DFT results

crystal  space group  system  theory  volume [Å³ per atom]  experiment
C$_{6}$H$_{12}$S$_{2}$  P$\bar{1}$, No. 2  P = 1 GPa  PET-MAD-S 1.6+D3(BJ) (machine-learned potential)  9.2  -
ZrMoSi  Pnma, No. 62  (001)-plane biaxial strain: +0.75%  DFT (PBEsol)  16.7  -
GaSnBi2  Fm-3m  -  DFT (PBEsol)  26.4  -
Ni2Pd4Cu3Sn3  P3m1  -  PET-MAD-S 1.6 (machine-learned potential)  14.7  -
Co$_{5}$Ni$_{3}$Cu$_{2}$  Amm2, No. 38  -  EAM (force field)  11.2  -
C4H8N10O8  P-1  at 3 GPa  DFT-LDA  8.0  C4H8N10O8 (P-1) at ambient pressure: volume = 9.79 Å³/atom (296 K, diffraction)
C$_{9}$H$_{6}$FeO$_{8}$  P$\bar{1}$, No. 2  P = 1.5 GPa  rVV10  10.5  C9H6FeO8 (P-1) at ambient pressure: volume = 11.81 Å³/atom (100 K, diffraction)
Ba$_{2}$AcLaO$_{4}$I$_{2}$  Pm, No. 6  Amm2 ordering, 71% unlike pairs  HSE06 hybrid DFT  27.3  -